DFT-PBEsol gives ordered Zr0.5Hf0.5O2 [C2/m] a theoretical smallest direct gap of 4.316 eV.
GW (G₀W₀@PBEsol) predicts that cubic Li3Bi has a theoretical smallest direct gap of 1.681 eV.
HSE06@PBE gives chalcopyrite ZnGeAs2 [I-42d] a theoretical smallest direct gap of 0.918 eV. Experiment gives it a band gap of 1.15 eV (chalcopyrite, at Γ).
HSE06@PBE gives Cs2PbF6 [Fm-3m] a theoretical smallest direct gap of 5.798 eV.
DFT (LDA) predicts that ordered Mg2Si0.5Ge0.5 [R-3m] (ε_biax = +1.6% in the (0001) plane) has a theoretical smallest direct gap of 0.564 eV.
revTPSS gives CdZnSSe [P3m1] (-2.25% biaxial strain in the (0001) plane) a theoretical smallest direct gap of 0.814 eV. As measured, Cd0.5Zn0.5S0.5Se0.5 (wurtzite, P63mc) has a band gap of 2.43 eV (film, 300 K, optical transmission).
GFN1-xTB (tight binding) predicts that an ultrathin sheet of ordered MoSe0.5S1.5 (biaxially strained in plane by -1.6%) has a theoretical smallest direct gap of 1.597 eV.
HSE06@PBE predicts that SbBN2 [R3] has a theoretical smallest direct gap of 3.561 eV.